1. MgVCrCuZnSn (space group P4/mmm): r²SCAN site magnetic moment (max.) 2.28 μ_B, magnetic polarization J 0.00 T, abs((N_↑ − N_↓)/(N_↑ + N_↓)) at EF 0.00 %
2. Nb₆MnPd (space group Pm-3): r²SCAN site magnetic moment (max.) 3.28 μ_B, magnetic polarization J 0.00 T, abs((N_↑ − N_↓)/(N_↑ + N_↓)) at EF 0.00 %, lowest energy among non-FM spin configurations, referenced to FM -47 meV per magnetic atom
3. LiNi₈Si₂ (space group Immm): r²SCAN (remark: the magnetic order is undecided) site magnetic moment (max.) 0.05 μ_B, magnetic polarization J 0.02 T, abs((N_↑ − N_↓)/(N_↑ + N_↓)) at EF 11 %, lowest energy among non-FM spin configurations, referenced to FM 0.0 meV per magnetic atom
4. TiPt2 (space group P21/m): r²SCAN site magnetic moment (max.) 0.39 μ_B, magnetic polarization J 0.00 T, abs((N_↑ − N_↓)/(N_↑ + N_↓)) at EF 0.00 %, lowest energy among non-FM spin configurations, referenced to FM -11.4 meV per magnetic atom
5. YBiCoO6 (space group P312): r2SCAN+U+rVV10 site magnetic moment (max.) 0.96 μ_B, magnetic polarization J 0.00 T, lowest energy among non-FM spin configurations, referenced to FM -6 meV per magnetic atom
6. MnCoNi₅Al₃ (space group R3m): r²SCAN site magnetic moment (max.) 3.50 μ_B, magnetic polarization J 0.64 T, abs((N_↑ − N_↓)/(N_↑ + N_↓)) at EF 16 %, lowest energy among non-FM spin configurations, referenced to FM 5 meV per magnetic atom
7. EuTa₂S₆ (space group Pbcn): r²SCAN site magnetic moment (max.) 6.68 μ_B, magnetic polarization J 0.41 T, lowest energy among non-FM spin configurations, referenced to FM 2 meV per magnetic atom
8. ScFeAsTe (space group P3m1): r²SCAN site magnetic moment (max.) 3.09 μ_B, magnetic polarization J 0.00 T, abs((N_↑ − N_↓)/(N_↑ + N_↓)) at EF 0.00 %, lowest energy among non-FM spin configurations, referenced to FM -129 meV per magnetic atom
9. Mn₄Ni₉Al₃B₂ (space group R-3m): r²SCAN site magnetic moment (max.) 3.86 μ_B, magnetic polarization J 0.00 T, abs((N_↑ − N_↓)/(N_↑ + N_↓)) at EF 0.00 %, lowest energy among non-FM spin configurations, referenced to FM -212 meV per magnetic atom
10. RbFeSiO₄ (space group P6₃): r2SCAN+U site magnetic moment (max.) 3.82 μ_B, magnetic polarization J 0.00 T, lowest energy among non-FM spin configurations, referenced to FM -9 meV per magnetic atom
11. LaRuSiO5 (space group P21/c): r²SCAN (remark: the magnetic order is undecided) site magnetic moment (max.) 0.60 μ_B, magnetic polarization J 0.11 T, lowest energy among non-FM spin configurations, referenced to FM 0.0 meV per magnetic atom
12. FeCN₄H₇S (space group P-1): r2SCAN+rVV10 site magnetic moment (max.) 3.17 μ_B, magnetic polarization J 0.00 T, lowest energy among non-FM spin configurations, referenced to FM -431 meV per magnetic atom
13. Ni₃Mo₅Cl₂₄ (space group P-31m): r2SCAN+U+rVV10 (remark: the magnetic order is undecided) site magnetic moment (max.) 2.06 μ_B, magnetic polarization J 0.18 T, lowest energy among non-FM spin configurations, referenced to FM -60 meV per magnetic atom
14. Sr₃ScMoO₆ (space group R-3c): r²SCAN site magnetic moment (max.) 1.47 μ_B, magnetic polarization J 0.00 T, lowest energy among non-FM spin configurations, referenced to FM -62 meV per magnetic atom
15. CoIr (space group I4₁/amd): r²SCAN site magnetic moment (max.) 1.86 μ_B, magnetic polarization J 0.86 T, abs((N_↑ − N_↓)/(N_↑ + N_↓)) at EF 27 %, lowest energy among non-FM spin configurations, referenced to FM 4 meV per magnetic atom
16. CaCr₂O₄ (space group Pnma): r2SCAN+U site magnetic moment (max.) 2.42 μ_B, magnetic polarization J 0.00 T, lowest energy among non-FM spin configurations, referenced to FM -13 meV per magnetic atom; vs experimental value: ordered moment = 2.88 μB (for Cr, 1.5 K, neutron powder diffraction)
17. Ag₄RuO₅ (space group P-1): HSE06 (remark: the magnetic order is undecided) site magnetic moment (max.) 1.43 μ_B, magnetic polarization J 0.00 T
18. La₂Yb₂Te₅ (space group I4/mmm): r2SCAN+rVV10 (remark: the magnetic order is undecided) site magnetic moment (max.) 0.31 μ_B, magnetic polarization J 0.04 T, abs((N_↑ − N_↓)/(N_↑ + N_↓)) at EF 68 %, lowest energy among non-FM spin configurations, referenced to FM 0.0 meV per magnetic atom
19. C38-type MnAlGe: PBEsol site magnetic moment (max.) 1.72 μ_B, magnetic polarization J 0.47 T, abs((N_↑ − N_↓)/(N_↑ + N_↓)) at EF 59 %, lowest energy among non-FM spin configurations, referenced to FM 7 meV per magnetic atom; vs experimental value: ordered moment = 1.7 μB (Cu2Sb type, for Mn, M(I) site), saturation magnetisation = 0.369 T (tetragonal, single crystal, 298 K, magnetization curves)
20. Zn₅FeScO₈ (space group R3m): r2SCAN+U site magnetic moment (max.) 3.77 μ_B, magnetic polarization J 0.00 T, lowest energy among non-FM spin configurations, referenced to FM -230 meV per magnetic atom
21. CuIrO₂ (space group P-1): r²SCAN site magnetic moment (max.) 0.60 μ_B, magnetic polarization J 0.00 T, abs((N_↑ − N_↓)/(N_↑ + N_↓)) at EF 0.00 %
22. YFeSi (space group Pnma): r²SCAN site magnetic moment (max.) 2.63 μ_B, magnetic polarization J 0.00 T, abs((N_↑ − N_↓)/(N_↑ + N_↓)) at EF 0.00 %
23. NbO₂ (space group Pnma): r²SCAN site magnetic moment (max.) 0.46 μ_B, magnetic polarization J 0.31 T, abs((N_↑ − N_↓)/(N_↑ + N_↓)) at EF 100 %, lowest energy among non-FM spin configurations, referenced to FM 12.8 meV per magnetic atom
24. LaAgRuO₄ (space group Pmc2₁): r2SCAN+U site magnetic moment (max.) 1.07 μ_B, magnetic polarization J 0.00 T, lowest energy among non-FM spin configurations, referenced to FM -138 meV per magnetic atom